Calculations on Hf₄CoGa (space group P4/mcc, #124) with GGA-PBEsol (remark: without LO-TO splitting) yield a highest-frequency Γ mode without LO–TO splitting of 229 cm-1.
With r²SCAN, we obtain for Ni₂PtMn (space group Pmmm, #47) (remark: doubtful) an electronic DOS in a window of about ±0.4 eV centered on the Fermi energy of 1.043 states/eV per atom and a maximum spin magnetic moment on a single atom of 3.806 μ_B.
Calculations on Sc2MnCdC (space group P4/mmm) with DFT-LDA (remark: not the ground state; doubtful) yield an elastic modulus C33 of 386.4 GPa, an elastic modulus C44 of 74.66 GPa, a Poisson's ratio from the Hill-averaged bulk and shear moduli of 0.252, a polycrystalline P-wave velocity of 6.541 km/s, a S-wave velocity of the polycrystalline material of 3.768 km/s and a θ_D^el of 505.2 K.
Calculations on L21 Ni₂CuSn (-2% isotropic strain within the (111) plane) with HSE yield a mean atomic volume of 12.7 Å³/atom. As measured, unstrained Ni2CuSn (Fm-3m) has a volume of 13.05 Å³/atom (diffraction).
Calculations on FePtNi2 (space group P4/mmm) with rSCAN yield a mean atomic volume of 12.3 Å³/atom.
Calculations on Sc4Ag2AuAl (space group R-3m) with HSE yield an electronic DOS in a window of about ±0.2 eV centered on the Fermi energy of 0.547 states/eV per atom, a shear modulus (VRH average) of 40.87 GPa, a Young's modulus (Voigt–Reuss–Hill average) of 106.6 GPa, an elastic modulus C11 of 158.2 GPa, an elastic modulus C12 of 65.30 GPa and an elastic modulus C13 of 48.07 GPa.
Calculations on Ta₅Pd₂ (space group I4/mmm, #139) with r²SCAN yield a formation energy from the elements of -0.23 eV per atom.
Calculations on cubic strontium hafnate (space group Pm-3m, #221) (optimized from Pm-3m input geometry) with HSE06@PBE yield a theoretical bandgap of 5.55 eV. Experiment gives it a band gap of 6.1 eV (cubic perovskite).
Calculations on Bi₃SbTe₆ (space group R-3m, #166) (R-3m site ordering, fraction of unlike pairs = 0%) with rev-vdW-DF2 yield a mean atomic volume of 34.2 Å³/atom.
Calculations on Ca₄NiS₆ (space group R-3c, #167) with SCAN+rVV10 yield a formation energy from the elements of -1.78 eV per atom.
With HLE17, we obtain for USbBi (space group P4/nmm) an electronic DOS in a window of about ±0.2 eV centered on the Fermi energy of 1.114 states/eV per atom, a spin polarisation near the Fermi level of 15.16 % and a maximum spin magnetic moment on a single atom of 2.985 μ_B.
Calculations on Fe₅Pb (space group P4/mmm, #123) with LDA (VWN) yield an electronic DOS in a window of about ±0.2 eV centered on the Fermi energy of 0.969 states/eV per atom, a spin polarisation near the Fermi level of -38.43 % and a maximum spin magnetic moment on a single atom of 2.606 μ_B.
Calculations on PdGaF₆ (space group C2/m, #12) with DFT-LDA (remark: doubtful: the average over energy may be far from the value at the Fermi level itself, and can even change the other way) yield an electronic DOS in a window of about ±0.2 eV centered on the Fermi energy of 0.677 states/eV per atom.
Calculations on HfPd₃ (space group Pm-3m, #221) with LAK yield a mean atomic volume of 16.7 Å³/atom. Measurements on HfPd3 (P63/mmc) find a volume of 15.57 Å³/atom (diffraction).
With HSE06+D3(BJ), we obtain for Ta₂Se (space group P4/nmm, #129) an electronic DOS in a window of about ±0.2 eV centered on the Fermi energy of 0.356 states/eV per atom.
With r²SCAN, we obtain for Ti2ZnN (space group R-3m) an a-axis lattice constant of 2.998 angstrom, a lattice parameter c of 19.98 angstrom, a ρ of 5.608 g/cm3, a mean nearest-neighbor separation of 2.254 angstrom, a smallest first-neighbour distance of titanium of 2.075 angstrom and a maximum distance from Ti to its first-shell neighbors of 2.075 angstrom.
With HSE, we obtain for CoSc₂O (space group R-3m, #166) (uniaxial [0001] strain of -2%) a mean atomic volume of 13.4 Å³/atom.
With GGA-PBEsol, we obtain for La₄AsSe₇ (space group P-4m2, #115) an electronic DOS in a window of about ±0.4 eV centered on the Fermi energy of 0.178 states/eV per atom.
Calculations on Ca₂Ir₄ZnGa₃ (space group P-4m2, #115) with GGA-PBEsol yield a mean atomic volume of 17.7 Å³/atom.
With PET-MAD-S 1.6 (machine-learned potential), we obtain for V₁₂PbAs₃ (space group Fm-3, #202) a bulk modulus B_0 of 187 GPa.
Calculations on Sc₃Au₂Zn₄ (space group C2/m, #12) with PBEsol+D3(BJ)-ATM yield an electronic DOS in a window of about ±0.2 eV centered on the Fermi energy of 0.592 states/eV per atom.
Calculations on Co3Cu (space group P63/mmc) with PET-OMat-S (machine-learned potential) yield a formation energy from the elements of 0.09 eV per atom.
Calculations on MoCo (space group Pmma) with SCAN+rVV10 yield an electronic DOS in a window of about ±0.4 eV centered on the Fermi energy of 0.882 states/eV per atom.
With PBEsol+DMFT, we obtain for BeMnS2 (space group I-42d) a max. long-lived d moment (PM state) of 4.766 μ_B and a max. instantaneous d moment of 4.790 μ_B.
With GGA-PBEsol, we obtain for SrCa₂Cr₃Ni₃P₆ (space group F222, #22) (under 6 GPa) an electronic DOS in a window of about ±0.4 eV centered on the Fermi energy of 0.602 states/eV per atom.
With r²SCAN, we obtain for Cs₂KNi₂F₇ (space group I4/mmm, #139) a theoretical band gap on the k-point mesh, which may exceed the true gap (0 if below 0.1 eV) of 3.16 eV.
Calculations on InSiO₃ (space group P-31m, #162) with GGA-PBEsol yield a formation energy from the elements of -2.01 eV per atom.
With r2SCAN+D3(BJ), we obtain for C₁₂H₁₆HgN₂S₈ (space group C2/m, #12) a conduction-band effective mass of 1.56 m_0.
With PBEsol+DMFT, we obtain for GeV2C2Sn (space group I-4m2) a max. long-lived d moment (PM state) of 1.135 μ_B, a max. instantaneous d moment of 2.104 μ_B and a ratio of the quasiparticle effective mass to the band mass of 2.239.
Calculations on Y₂AuZn (space group Fm-3m, #225) with r²SCAN yield a formation energy from the elements of -0.67 eV per atom.
With PBEsol+D3, we obtain for Ge₂H₂Cl₄ (space group P2₁/c, #14) a hole effective mass (harmonic mean over directions) of 1.652 m_0.
With PET-OMat-S (machine-learned potential), we obtain for Ti₂Si₂WC₅ (space group P3m1, #156) a formation energy from the elements of 0.05 eV per atom.